Simulation summary

At the PBE+D3 level, HoCoO3 [Pnma] shows a mean atomic volume of 10 A^3/atom. When it is measured, the volume is 10.27 Å³/atom (diffraction).